Hf3ZrO8 (P1) by r2SCAN -> volume 11.6 Å³ per atom
Os₂TmSi₂ (#139) by r2SCAN -> volume 16.4 Å³ per atom
Al₁₁Mn₁₃Cu₄Te₃₂ (#81) by r2SCAN+rVV10 -> volume 30.0 Å³ per atom
PbPoO₃ (#33) by r2SCAN+rVV10 -> volume 16.5 Å³ per atom
Zn2In2RhVO9 (C2221) by HSE06 -> volume 11.3 Å³ per atom
BeSiB₂N₄ (#31) by HSE06 -> volume 7.0 Å³ per atom
Bi₂SiO₅ (#36) by r2SCAN+rVV10 -> volume 13.7 Å³ per atom
In₄LiP₃Te₂ (#119) by r2SCAN+rVV10 -> volume 28.0 Å³ per atom
TiKSb (#129) by r2SCAN -> volume 29.9 Å³ per atom
Nb₂Ta₂CaSrO₁₂ (#13) by r2SCANh -> volume 12.9 Å³ per atom
Mg7Co4CuH24 (R3m) by r2SCAN -> volume 7.2 Å³ per atom
TaAlCa₂O₆ (#14) by r2SCAN -> volume 11.1 Å³ per atom
Pd5Cd2In2 (I4/mmm) by r2SCAN -> volume 16.9 Å³ per atom
AlGeSi₃Te (#166) by r2SCAN+rVV10 -> volume 23.8 Å³ per atom
Ba2CuTe4 (P-4m2) by r2SCAN -> volume 33.0 Å³ per atom
2H-SiC (#186) by HSE06 -> volume 10.3 Å³ per atom [experimental value: volume 10.34 Å³/atom (diffraction)]